Computed values

When delafossite YCuO2 (space group R-3m, No. 166) (-1.2% biaxial strain parallel to (10-10)) is calculated with G0W0+BSE, the binding energy of the lowest direct exciton is 0.844 eV, the energy of the lowest bright exciton is 3.302 eV and the refractive index at 589 nm with excitons is 2.419.
When tetragonal ZrGaAl2 (space group I4/mmm, No. 139) is calculated with PET-OMAD-S (machine-learned potential), the elastic constant C44 is 75.95 GPa, the Poisson's ratio (Hill average) is 0.200, the longitudinal speed of sound in a polycrystal is 6.202 km/s, the transverse speed of sound in a polycrystal is 3.796 km/s and the elastic Debye temperature is 483.3 K.
We ran DFT (r2SCAN) on NbMoW2Ru4Co8 (space group I4mm) (at 5 GPa) and found that its change in volume is -1.635 %.
When monoclinic GaAl4B3P8 (space group Cm, No. 8) is calculated with SevenNet-0 (machine-learned potential), the formation energy is -0.29 eV/atom.
When TiVO4 (space group Pmc21) (+1.5% biaxial strain in the (001) plane) is calculated with BLYP, the calculated band gap is 0.00 eV.
When hexagonal YPdP (space group P-6m2, No. 187) is calculated with PET-OMat-S (machine-learned potential) (remark: without LO-TO splitting), the highest zone-center phonon frequency is 303 cm-1.
We ran DFT (PBEsol) on rhombohedral HgMgSeTe (space group R3m, No. 160) and found that its volume is 30.8 Å³/atom.
When orthorhombic K4Au2PBi (space group Amm2, No. 38) (uniaxial strain ∥ [100]: -2%) is calculated with hybrid DFT (HSE06), the lattice constant a is 6.530 Å, the lattice constant b is 10.34 Å, the lattice constant c is 7.712 Å, the density is 5.043 g/cm³, the mean distance to the nearest neighbour is 2.955 Å and the shortest distance from K to its first shell of neighbours is 3.424 Å.
We ran r2SCAN+D3(BJ)-ATM on cubic Na3VTe4 (space group I-43m, No. 217) and found that its mean electron effective mass is 0.40 m_e.
When face-centered cubic Pd is calculated with GFN1-xTB (tight binding), the volume is 15.8 Å³/atom. As measured, it has a volume of 14.75 Å³/atom (diffraction).
When cubic SrVO3 is calculated with vdW-DF2, the density of states within about 0.2 eV of the Fermi level is 0.402 states/eV per atom, the spin polarisation near the Fermi level is 47.80 % and the largest spin moment on one atom is 0.783 μB.
We ran B3PW91 on tetragonal BP (space group P42/mnm, No. 136) and found that its calculated smallest direct gap is 2.660 eV. When BP (F-43m) is measured, the smallest direct gap is 4.25 eV (film, photo- and electroreflectance).
We ran DFT (r2SCAN) on monoclinic TaNi7 (space group C2/m, No. 12) and found that its formation energy is -0.13 eV/atom.
When alpha-TiAu (+2% biaxial strain parallel to (001)) is calculated with DFT (r2SCAN), the lattice constant a is 3.394 Å, the lattice constant c is 5.957 Å, the density is 11.85 g/cm³, the mean distance to the nearest neighbour is 2.743 Å, the shortest distance from Ti to its first shell of neighbours is 2.743 Å and the longest distance from Ti to its first shell of neighbours is 3.394 Å. When unstrained TiAu (P4/nmm) is measured, a = 3.335, c = 6.028 Å.
We ran rSCAN on rhombohedral Ba2PBr (space group R-3m, No. 166) and found that its mean electron effective mass is 0.48 m_e.
When tetragonal CaSc2CSn (space group P4/mmm, No. 123) is calculated with vdW-DF (remark: doubtful: it includes the strain energy of another functional's geometry), the formation energy is -0.68 eV/atom.
When orthorhombic GaVO4 (space group Pnc2, No. 30) is calculated with MGGAC (remark: doubtful), the mean electron effective mass is 2.38 m_e.
When TiHg (space group P4/nmm) is calculated with DFT (r2SCAN), the density is 10.95 g/cm³, the mean distance to the nearest neighbour is 2.856 Å, the lattice constant a is 3.430 Å, the lattice constant c is 6.405 Å and the mean distance from the Hg site to its 14 nearest neighbours is 3.129 Å.
We ran DFT (r2SCAN) on tetragonal Hf9Pd11 (space group I4/m, No. 87) and found that its density is 12.86 g/cm³, its mean distance to the nearest neighbour is 2.752 Å, its lattice constant a is 10.28 Å, its lattice constant c is 6.784 Å and its mean distance from the Pd site to its first shell of neighbours is 2.883 Å.
We ran GFN1-xTB (tight binding) on In4NPAs2 (space group P-4m2) and found that its volume is 24.2 Å³/atom.
When B2 NiAl (space group Pm-3m, No. 221) is calculated with CHGNet 0.3.0 (machine-learned potential), the bulk modulus is 159 GPa. Measurements on it find a bulk modulus of 166 GPa.
We ran hybrid DFT (HSE06) on triclinic Pb5GeO8 (space group P-1, No. 2) (cell parameters taken from SnPb5O8) and found that its calculated band gap is 3.21 eV.
When rhombohedral NaScO2 (space group R-3m, No. 166) is calculated with hybrid DFT (HSE06), the calculated band gap is 3.33 eV.
When ScRuSn5 (space group P4/mmm) is calculated with DFT (PBEsol), the calculated band gap is 0.00 eV.
We ran DFT (PBEsol) on orthorhombic Fe14CoGa (space group Cmmm, No. 65) and found that its density of states within about 0.4 eV of the Fermi level is 0.890 states/eV per atom, its spin polarisation near the Fermi level is 7.31 % and its largest spin moment on one atom is 2.270 μB.
We ran DFT (LDA) on C16H4F6P2S2 (space group P-1) and found that its hole mass (harmonic mean over directions) is 2.924 m_e.
When trigonal SnPt2S2Se4 (space group P3m1, No. 156) is calculated with vdW-DF, the density of states within about 0.2 eV of the Fermi level is 0.107 states/eV per atom.
We ran r2SCAN+D3(BJ) on PbO2 (space group Fm-3m) and found that its lattice constant a is 5.314 Å, its density is 10.59 g/cm³ and its mean distance to the nearest neighbour is 2.301 Å. Experiment gives it a = 5.349 Å (fluorite). Experiment gives PbO2 (phase not stated) a density of 9375 kg/m³ (tetragonal).
We ran DD-PBE0 on tetragonal Ge2ZrSnO6 (space group P4/mmm, No. 123) and found that its calculated band gap is 2.26 eV.
When monoclinic Au7In2Ga2 (space group C2/m, No. 12) is calculated with PET-OMAD-S (machine-learned potential), the formation energy is -0.14 eV/atom.
We ran DFT (PBEsol) on orthorhombic MgPb3Se3Te (space group Pmm2, No. 25) and found that its median energy of the optical transitions is 2.442 eV.
We ran DFT (PBEsol) on monoclinic NiAu2 (space group C2/m, No. 12) (external pressure of 8 GPa) and found that its volume is 14.2 Å³/atom.